Crystal; Symmetry; Case; Theory; Calculated lowest direct bandgap [eV]; experimental value
wurtzite GaN; P63mc; -; r²SCANh; 3.073; band gap 3.45 eV (298 K, direct)
ordered In0.5Ga0.5N; P-4m2; uniaxially strained by +3% along [001]; GW (G₀W₀@PBE); 0.782; In0.5Ga0.5N (alloy, wurtzite, P63mc): band gap 1.75 eV (film, 295 K, optical absorption)
ZrSn3S8; R-3m; -1.5% equibiaxial strain in (0001); DFT (PBE); 0.550; -
K2TeOF4; Cmcm; -; HSE06@PBE; 6.685; -
KYZr2O6; P4/mmm; -; HSE06@PBE; 4.944; -
ordered W0.75Mo0.25O3; Amm2; uniaxially strained by -2% along [100]; HSE06@PBE; 1.990; -
GaVS4; Cmcm; -; DFT (PBE); 0.587; -
Ca2TiSiO6; P4/mmm; uniaxially strained by -0.5% along [110]; RPBE; 2.542; -
ordered Ga0.5Al0.5Sb; Cm; ε = +1.6% along [001], all other strain components zero; DFT-LDA; 0.267; -
Tl2BrI; P4/mmm; -; DFT (PBE); 1.936; -
ordered TlCl0.25Br0.75; Cmmm; -; DFT (PBE); 1.969; -
Li2ScAsS4; C2/m; -; DFT (PBEsol); 1.817; -